With GGA-PBEsol, we obtain for Ag3PtF7 in Cm an a of 8.629 Å, a unit-cell parameter b of 7.256 Å and a unit-cell edge length c of 5.977 Å. Calculations on a substitutional F impurity at the O site (next to 1 Si) in monoclinic Ti2HfSiO8 in P2 (substituted fraction x = 1/16) with r²SCAN yield an a of 4.567 Å, a unit-cell parameter b of 5.424 Å, a unit-cell edge length c of 4.905 Å, an average distance from the dopant site to its nearest neighbor of 1.811 Å and a relative change in volume per atom of 1.316 %. Calculations on rhombohedral SnSr2I6 in R-3m with r²SCAN+D3(BJ) yield an a of 4.672 Å and a unit-cell edge length c of 63.24 Å. Calculations on a substitutional Bi impurity at the Pd site (site 3 of 4) in rhombohedral Pd20Te7 in R-3 (substituted fraction x = 1/20) with r²SCAN yield an a of 12.06 Å, a unit-cell edge length c of 11.11 Å, a doped-site bond distance d_avg, averaged over the 10 nearest neighbours of 3.052 Å and a relative change in volume per atom of 3.806 %. With r²SCAN, we obtain for orthorhombic AuPdRhZr in Pmmm an a of 3.832 Å, a unit-cell parameter b of 4.013 Å and a unit-cell edge length c of 4.235 Å. With HSE, we obtain for monoclinic Pb2UTeO8 in P21/c an a of 5.798 Å, a unit-cell parameter b of 7.839 Å, a unit-cell edge length c of 7.970 Å, a D_calc of 8.324 g/cm³, a mean nearest-neighbor separation of 1.967 Å and a lattice angle β of the conventional cell of 90.02 deg. In experiments on it, a = 5.742, b = 7.789, c = 7.928 Å (296 K, X-ray diffraction, on the paper's own axes). Calculations on a substitutional Mn impurity at the Mg site (next to 12 Cu and 4 Mg) in trigonal Cu8Mg3Sr in P3m1 (substituted fraction x = 1/9) with r²SCAN yield an a of 5.012 Å, a unit-cell edge length c of 8.401 Å, a doped-site bond distance d_avg, averaged over the 16 nearest neighbours of 2.909 Å and a relative change in volume per atom of -0.515 %. With HSE, we obtain for Rb2LiAlH6 in Fm-3m an a of 8.066 Å, a D_calc of 2.669 g/cm³, a mean nearest-neighbor separation of 2.051 Å and a minimum atomic pair distance r_min of 1.793 Å. Calculations on a substitutional C impurity at the B site in tetragonal Ir4Sc2Mg2B in I4/mmm (substituted fraction x = 1/4) with r²SCAN yield an a of 6.004 Å, a unit-cell edge length c of 7.553 Å, a doped-site bond distance d_avg, averaged over the 6 nearest neighbours of 2.091 Å and a relative change in volume per atom of -0.249 %. Calculations on trigonal Ti2TaO6 in P-31m with r²SCAN yield an a of 4.981 Å, a unit-cell edge length c of 4.457 Å, a D_calc of 6.462 g/cm³, a mean nearest-neighbor separation of 1.991 Å and a minimum atomic pair distance r_min of 1.990 Å. With GGA-PBEsol, we obtain for a substitutional Ag impurity at the In site in monoclinic Bi2In2Cu in C2/c (substituted fraction x = 1/12) an a of 6.447 Å, a unit-cell parameter b of 12.04 Å, a unit-cell edge length c of 6.307 Å, a doped-site bond distance d_avg, averaged over the 9 nearest neighbours of 3.040 Å and a relative change in volume per atom of -1.041 %. With r²SCAN, we obtain for a substitutional I impurity at the Te site in tetragonal Hg4S2SeTe in I-42m (substituted fraction x = 1/4) an a of 6.194 Å, a unit-cell edge length c of 12.38 Å, a doped-site bond distance d_avg, averaged over the 4 nearest neighbours of 3.092 Å and a relative change in volume per atom of 1.511 %. Calculations on a substitutional Sb impurity at the S site (site 3 of 3) in monoclinic Ag4Rb2S3 in C2/m (substituted fraction x = 1/12) with r²SCAN yield an a of 18.16 Å, a unit-cell parameter b of 4.293 Å, a unit-cell edge length c of 12.18 Å, a doped-site bond distance d_avg, averaged over the 3 nearest neighbours of 2.699 Å and a relative change in volume per atom of 3.103 %. Calculations on a substitutional Hg impurity at the Zn site in rhombohedral ZnMg5 in R32 (substituted fraction x = 1/8) with r²SCAN yield an a of 5.353 Å, a unit-cell edge length c of 15.14 Å, a doped-site bond distance d_avg, averaged over the 12 nearest neighbours of 3.111 Å and a relative change in volume per atom of 0.456 %. Calculations on Mn substituting for Mg (site 6 of 6) in Mg4YCu in Cmmm (1 in 32) with r²SCAN yield an a of 13.40 Å, a unit-cell parameter b of 20.06 Å, a unit-cell edge length c of 3.908 Å, a doped-site bond distance d_avg, averaged over the 12 nearest neighbours of 3.152 Å and a relative change in volume per atom of -0.614 %. Calculations on a substitutional As impurity at the Sn site in A15 SnTa3 (substituted fraction x = 1/8) with r²SCAN yield an a of 5.274 Å, a doped-site bond distance d_avg, averaged over the 12 nearest neighbours of 2.888 Å and a relative change in volume per atom of -1.082 %. With r²SCAN, we obtain for Ag substituting for In in Mg2Pd9In in P4/mmm (1 in 4) an a of 3.947 Å, a unit-cell edge length c of 11.88 Å, a doped-site bond distance d_avg, averaged over the 12 nearest neighbours of 2.817 Å and a relative change in volume per atom of -0.314 %. Calculations on a substitutional vanadium impurity at the Sn site in chalcopyrite zinc tin phosphide in I-42d (substituted fraction x = 1/8) with r²SCAN yield an a of 5.628 Å, a unit-cell edge length c of 11.24 Å, a doped-site bond distance d_avg, averaged over the 4 nearest neighbours of 2.339 Å and a relative change in volume per atom of -1.467 %. With r²SCAN, we obtain for a substitutional Hf impurity at the Ca site in monoclinic IrCaB in C2/m (substituted fraction x = 1/12) an a of 6.754 Å, a unit-cell parameter b of 8.795 Å, a unit-cell edge length c of 7.121 Å, a doped-site bond distance d_avg, averaged over the 17 nearest neighbours of 3.166 Å and a relative change in volume per atom of -1.794 %. Calculations on Ge substituting for O in NiO in R-3m (1 in 32) with GGA-PBEsol yield an a of 2.949 Å, a unit-cell edge length c of 7.106 Å, a doped-site bond distance d_avg, averaged over the 6 nearest neighbours of 2.169 Å and a relative change in volume per atom of 2.070 %. With r²SCAN, we obtain for W substituting for Nb in NbAu2 in P6/mmm (1 in 9) an a of 4.656 Å, a unit-cell edge length c of 2.741 Å, a doped-site bond distance d_avg, averaged over the 14 nearest neighbours of 2.967 Å and a relative change in volume per atom of -0.344 %. With r²SCAN, we obtain for a substitutional Mn impurity at the Co site (6-fold site) in hexagonal In4Co2Sc3 in P-6 (substituted fraction x = 1/6) an a of 7.771 Å, a unit-cell edge length c of 3.346 Å, a doped-site bond distance d_avg, averaged over the 6 nearest neighbours of 2.749 Å and a relative change in volume per atom of 1.661 %. Calculations on tetragonal Sc5SbTe4 in I4/m with r²SCAN yield an a of 9.318 Å and a unit-cell edge length c of 5.879 Å. Calculations on a substitutional N impurity at the O site (site 5 of 7) in monoclinic Ti3LaO7 in P21/m (substituted fraction x = 1/28) with r²SCAN yield an a of 6.506 Å, a unit-cell parameter b of 3.886 Å, a unit-cell edge length c of 10.39 Å, a doped-site bond distance d_avg, averaged over the 3 nearest neighbours of 1.948 Å and a relative change in volume per atom of 0.265 %. Calculations on a substitutional Zr impurity at the In site in cubic indium germanate in Fd-3m (substituted fraction x = 1/8) with r²SCAN yield an a of 9.774 Å, a doped-site bond distance d_avg, averaged over the 2 nearest neighbours of 2.104 Å and a relative change in volume per atom of 1.066 %. With r²SCAN, we obtain for a substitutional Fe impurity at the In site (4-fold site) in tetragonal In3S4 in I41/amd (substituted fraction x = 1/12) an a of 7.719 Å, a unit-cell edge length c of 10.89 Å, a doped-site bond distance d_avg, averaged over the 4 nearest neighbours of 2.376 Å and a relative change in volume per atom of -3.733 %. With r²SCAN, we obtain for a substitutional P impurity at the Se site in tetragonal Ti5Se4 in I4/m (substituted fraction x = 1/12) an a of 9.670 Å, a unit-cell edge length c of 3.498 Å, a doped-site bond distance d_avg, averaged over the 6 nearest neighbours of 2.511 Å and a relative change in volume per atom of -0.167 %. Calculations on orthorhombic Ni2PdPt3Si6 in Pmm2 with r²SCAN yield an a of 3.320 Å, a unit-cell parameter b of 10.03 Å, a unit-cell edge length c of 4.867 Å, a D_calc of 10.02 g/cm³, a mean nearest-neighbor separation of 2.383 Å and a mean Ni–neighbor distance (10 nearest neighbors) of 2.602 Å. Calculations on a substitutional Zn impurity at the Cu site in chalcopyrite copper gallium telluride (1-in-8 doping, with +2% equibiaxial strain parallel to (001)) with GGA-PBEsol yield an a of 6.104 Å, a unit-cell edge length c of 11.82 Å, a doped-site bond distance d_avg, averaged over the 4 nearest neighbours of 2.646 Å and a relative change in volume per atom of 1.260 %. With HSE06+D3, we obtain for monoclinic ZrHg3Se2Cl6 in P21/c an a of 6.631 Å, a unit-cell parameter b of 7.664 Å and a unit-cell edge length c of 13.32 Å. In experiments on ZrHg3Se2Cl6 (P21/c), a = 6.633, c = 13.113 Å (diffraction, on the paper's own axes). With r²SCAN, we obtain for tetragonal RhNb4Ti4 in I4/mmm an a of 9.725 Å and a unit-cell edge length c of 3.203 Å. Calculations on monoclinic Pt3Si in C2/m with r²SCAN yield an a of 7.681 Å, a unit-cell parameter b of 7.859 Å, a unit-cell edge length c of 5.389 Å, a D_calc of 17.10 g/cm³, a mean nearest-neighbor separation of 2.383 Å and a lattice angle β of the conventional cell of 132.9 deg. As measured, it has a = 7.724, b = 7.767, c = 5.39 Å (on the paper's own axes) and a density of 17.56 g/cm³ (α, low-temperature, GePt3 type).